Calculated properties

1. Ti16PtZn15O48 in P1, No. 1: r2SCANh theoretical E_gap 2.2 eV
2. AlB in Cmcm: DFT-r2SCAN theoretical E_gap 0.0 eV
3. WSi2N4 in P63/mmc: DFT-HSE06 theoretical E_gap 3.0 eV
4. NiZnF6 in R-3, No. 148: HSEsol theoretical E_gap 3.9 eV
5. AlMn4Cu7YbGe3Se16 in P1, No. 1: DFT-HSE06 theoretical E_gap 1.4 eV
6. Be3W in P-3m1, No. 164: DFT-r2SCAN theoretical E_gap 0.0 eV
7. Cu3PSe2S2 in Pmn21, No. 31: DFT-r2SCAN theoretical E_gap 0.9 eV
8. Hg4Mg11SiTe16 in I-42m, No. 121: HSEsol theoretical E_gap 0.7 eV
9. ZnSiN2 in P3m1: DFT-HSE06 theoretical E_gap 4.1 eV
10. MnWSb7(BF4)7F36 in Cmm2: DFT-HSE06 theoretical E_gap 1.8 eV
11. In3P3Se4S8 in C2, No. 5: HSE06+D3 theoretical E_gap 2.9 eV
12. Ca6GeO8 in Fm-3m: DFT-HSE06 theoretical E_gap 4.4 eV
13. InSe2 in C2/m, No. 12: DD-RSH-CAM with spin-orbit coupling theoretical E_gap 1.0 eV
14. Cu2CdSnSeS3 in Cm: DFT-r2SCAN theoretical E_gap 0.2 eV
15. Y7NaC4 in P-6m2, No. 187, no spin: DFT-r2SCAN theoretical E_gap 0.0 eV
16. Tl2BiO4B in P-1, No. 2: DFT-r2SCAN theoretical E_gap 2.6 eV
17. VHgO3 in Pnma, No. 62: r2SCAN+U theoretical E_gap 0.6 eV
18. Be4MgO5 in I-4, No. 82: DFT-HSE06 theoretical E_gap 8.1 eV
19. Cu2GaAlTe4 in I-4: HSEsol theoretical E_gap 1.6 eV [experimental value: Cu2GaAlTe4 (alloy, I-42d): band gap = 1.45 eV (nanostructure)]
20. Zr3KN4 in R-3m, No. 166: r2SCAN+rVV10 theoretical E_gap 0.0 eV
21. V2CS2 in Cmmm, No. 65, no spin: DFT-r2SCAN theoretical E_gap 0.0 eV
22. Rb2ZnSiH6 in R-3m: DD-RSH-CAM with spin-orbit coupling theoretical E_gap 6.0 eV
23. SrCa2Al6C6 in P-3m1: DFT-r2SCAN theoretical E_gap 0.8 eV
24. BiSr2LiTe in P63/mmc, No. 194: DFT-HSE06 theoretical E_gap 1.5 eV
25. PdCaO2 in P4/mmm, No. 123: DFT-HSE06 theoretical E_gap 0.0 eV
26. V16N17 in P1: DFT-r2SCAN theoretical E_gap 0.0 eV
27. Ag2CaTe2 in P-3m1, No. 164: DFT-HSE06 theoretical E_gap 1.8 eV
28. Cs3AlP2 in C2/m: DFT-HSE06 theoretical E_gap 1.9 eV
29. BaSiSe3 in Pnma, No. 62: DFT-HSE06 theoretical E_gap 2.7 eV
30. ordered Hf0.5Ti0.5O2 in C2, No. 5: DFT-HSE06 theoretical E_gap 3.8 eV [experimental value: Hf0.5Ti0.5O2 (orthorhombic, Pbcn): optical gap = 3.42 eV (film, as deposited, indirect allowed transition, XPS Hf:Ti 0.48:0.52, optical absorption)]
31. Pt7Ge in Fm-3m, No. 225: DFT-r2SCAN theoretical E_gap 0.0 eV
32. TlIn2(BO3)3 in P-3c1: DD-r2SCANH with spin-orbit coupling theoretical E_gap 4.8 eV